Within DFT (PBEsol), Ta2NbMoP4 (P3m1) (+4.5% biaxial strain in the (0001) plane) is found to have a volume per atom of 16.0 Å³ per atom.
Within MACE-MPA-0+D3(BJ) (machine-learned potential), tetragonal Cs2HgF4 (I4/mmm) (biaxially strained by -1.5% in the (001) plane) is found to have a volume per atom of 22.5 Å³ per atom.
hexagonal zinc sulphide (ZnS) (P63mc) (P63mc configuration 1 prior to optimization) was studied in Stillinger-Weber (force field), where its volume per atom equals 19.7 Å³ per atom. As measured, ZnS (8-layer polytype, P63mc) has a volume of 19.71 Å³/atom (diffraction).
Within SevenNet-l3i5 (machine-learned potential), Al4PAs3 (Pmm2) (-0.8% biaxial strain in the (001) plane) is found to have a volume per atom of 22.6 Å³ per atom.
tetragonal barium diselenide (BaSe2) (I4/mmm) was studied in optB88-vdW, where its volume per atom equals 33.4 Å³ per atom. As measured, BaSe2 (C2/c) has a volume of 33.10 Å³/atom (diffraction).
Within MACE-MPA-0+D3(BJ) (machine-learned potential), rhombohedral Y3Sc4N7 (R-3m) (43% unlike-species pairs, R-3m ordering) is found to have a volume per atom of 12.6 Å³ per atom.
Within DFT (PBEsol), tetragonal TiTaO4 (P-4m2) (pressure: 12 GPa) is found to have a volume per atom of 9.5 Å³ per atom.
Within PET-MAD-S 1.6+D3(BJ) (machine-learned potential), CdHg2S3 (Cm) is found to have a volume per atom of 25.5 Å³ per atom.
Within r²SCAN+rVV10, rhombohedral Li2Pd3SeO8 (R-3m) is found to have a volume per atom of 11.3 Å³ per atom.
scheelite-type NaO4I (I41/a) was studied in DFT (LDA), where its volume per atom equals 12.9 Å³ per atom. As measured, NaO4I (I41/a) has a volume of 14.18 Å³/atom (diffraction).
cubic LiCo2S4 (Fd-3m) was studied in MACE-MPA-0 (machine-learned potential), where its volume per atom equals 16.0 Å³ per atom.
Sc2InAl2N5 (I4/mmm) (+1% uniaxial strain along [001]) was studied in DFT (PBEsol), where its volume per atom equals 10.6 Å³ per atom.
wurtzite CdTe (P63mc) was studied in PBE+D3, where its volume per atom equals 34.9 Å³ per atom. When CdTe (F-43m) is measured, the volume is 34.01 Å³/atom (diffraction).
Within PET-OMat-S (machine-learned potential), orthorhombic ZrGe3O8 (C222) (biaxially strained by +1% in the (001) plane) is found to have a volume per atom of 11.9 Å³ per atom.
Within MACE-MPA-0 (machine-learned potential), cubic Laves phase ScIr2 (biaxially strained by -0.8% in the (110) plane) is found to have a volume per atom of 16.6 Å³ per atom. In experiments on unstrained ScIr2 (Fd-3m), the volume is 16.53 Å³/atom (diffraction).
Within MACE-MPA-0 (machine-learned potential), cinnabar HgTe (P3121) is found to have a volume per atom of 33.4 Å³ per atom. Experimentally, HgTe (F-43m) has a volume of 33.85 Å³/atom (diffraction).